compound, space group, case, method, remark, result, observed
Zr10C9, C2/c, -, r2SCAN, -, bandwidth of hyperbolic dispersion 0.00 eV; C* 3; lightness index L* 72; a* 0.00; CIE b* 3; smallest eigenvalue of the plasma frequency tensor 2.05 eV, -
Y2CSe, R-3m, -, r2SCAN, -, "κ-weighted median phonon MFP (r2SCAN, BTE, 300 K) 23.7 nm; four-phonon (4ph) share of scattering among the phonons responsible for heat transport at 300 K from the Peierls–Boltzmann equation in r2SCAN 7.4 %; relative increase in r²SCAN κ_lat at T = 300 K on removing phonon-isotope scattering 4.0 %", -
AlSb, F-43m, -, Boltzmann equation in r²SCAN, -, "r2SCAN BTE coherent share of κ_lat at 300 K 0.41 %; κph anisotropy ratio (max/min, 300 K, r2SCAN-BTE) 1.00; lowest directional κL at 300 K (r2SCAN, phonon BTE) 61.27 W/mK; r2SCAN Boltzmann-equation mean phonon linewidth relative to frequency at 300 K 0.17 %; average κL at 300 K (BTE, r2SCAN) 61.27 W/mK", thermal conductivity 0.56 W/(cm K)
ZrGe2, Cmcm, -, PBEsol with the coupling to phonons, -, Sommerfeld constant γ 2.64 mJ/(mol K²), -
cubic antiperovskite Ca3PN, -, -, r²SCAN+rVV10, -, electron density-of-states effective mass 0.66 mₑ; hole density-of-states effective mass 0.83 mₑ; minimum CB to CB+1 separation ΔE_min around the CBM 0.00 eV; effective electron mass mn* in the direction of lowest mass 0.39 mₑ; electron effective mass in the heaviest direction 0.39 mₑ; splitting between the spin-up and spin-down conduction band minima 0.00 eV, -
Mg3MnTe4, P-4m2, -, HSE06, -, calculated direct gap Eg^dir 3.28 eV, -
Y2Si, Cmcm, -, "phonons alone in r²SCAN, at 300 K", -, "electronic mean free path ℓ at T = 300 K from r²SCAN, with any spin–orbit coupling correction included 10.0 nm; ρph(300 K) from r2SCAN with any SOC correction 61.30 uOhm cm", -
Zn2BeO3, Cmc21, -, r²SCAN+rVV10, -, rigidity modulus 68 GPa; Young's modulus 181 GPa, -
LaTb2Se4, Cmcm, -, r²SCAN+rVV10, -, atomic volume 26.9 Å^3/atom, -
Sc2Zr3N4, C2/m, -, r2SCAN, -, average interband ε2 from 800 to 2500 nm 30.9; mean absorption cross section per unit volume of a small sphere in water at wavelengths from 700 to 1350 nm 6.4 μm² per μm³; mean absorption cross section per unit volume of a small sphere in water at wavelengths from 400 to 700 nm 27.5 μm² per μm³, -
Ba2HoTaO6, I4/m, -, HSE06, 4f levels left out, calculated electronic band gap 5.05 eV, -
BaSi7P10, P1, -, r2SCAN, -, electronic dielectric permittivity εel (r2SCAN meta-GGA) 10.18, -
Ti2ZnIn, P4/mmm, -, "r²SCAN, with independent particles", -, film k at 248 nm 2.28; film RI at 248 nm 2.55, -
Cu2Ga2TeSe3, C2, -, HSE06, -, calculated direct gap Eg^dir 1.31 eV; calculated energy gap including spin-orbit interaction 1.21 eV; mass density 5.58 g/cm3; E_compound − E_competing phases 14 meV per atom, -
Ca5Ir6O18, Im-3, -, r2SCAN, -, atomic volume 13.0 Å^3/atom, -
W2CuAl5, P-4m2, -, r2SCAN, -, total magnetic moment per atom 0.00 μ_B/atom, -
α-As, -, -, r²SCAN+rVV10, -, compression modulus 43 GPa, "bulk modulus 41.2 GPa (single crystal, single-crystal X-ray diffraction in helium at room temperature)"
Gd2ZrO5, Cmcm, -, "r²SCAN, with HSE06's ε∞", -, total (electronic + ionic) dielectric constant 12.9, -
MgBeSn2P4, I-4, -, Boltzmann equation in r²SCAN, -, "average κL at 300 K (BTE, r2SCAN) 20.65 W/mK; lowest directional κL at 300 K (r2SCAN, phonon BTE) 20.09 W/mK; κph anisotropy ratio (max/min, 300 K, r2SCAN-BTE) 1.04; r2SCAN Boltzmann-equation mean phonon linewidth relative to frequency at 300 K 0.47 %; r2SCAN BTE coherent share of κ_lat at 300 K 0.26 %", -
In3Se4, R-3m, -, r2SCAN, -, "r2SCAN square-wire resistivity ρ (w = 8 nm, T = 300 K, any SOC correction included) 93.9 uOhm cm; Drude relaxation time at 300 K 4.49 fs; r2SCAN Ziman electron-phonon resistivity at 77 K, SOC-corrected where applicable 22.60 uOhm cm; r2SCAN plasma frequency 3.31 eV; phonon-limited TCR at 300 K (r2SCAN, including any SOC correction) 0.340 % per K; ratio of worst-direction to best-direction resistivity in r2SCAN, after any SOC correction 7.47", -
CuZn2InS4, Pmn21, -, r2SCAN, -, compression modulus 76 GPa, -
MgSb2O6, P42/mnm, "temperature: 300, grain: 50, mass of: Sb, mass: 209.0", "Boltzmann equation in r²SCAN, with Sb's mass set to 209", -, "orientationally averaged lattice thermal conductivity κ_lat with boundary scattering in 50 nm grains and the mass of one element changed (r²SCAN-BTE, T = 300 K) 9.30 W/mK", -
Tb2NiSi3, P6/mmm, -, "Meep, on r²SCAN", -, polarization extinction ratio (PER) of the wire grid at 365 nm 30.5 dB; wire grid polarizer transmission (365 nm) 65 %, -
K3DyV2O8, P-3m1, -, r2SCAN, -, mass density 3.71 g/cm3; E_compound − E_competing phases 6 meV per atom, -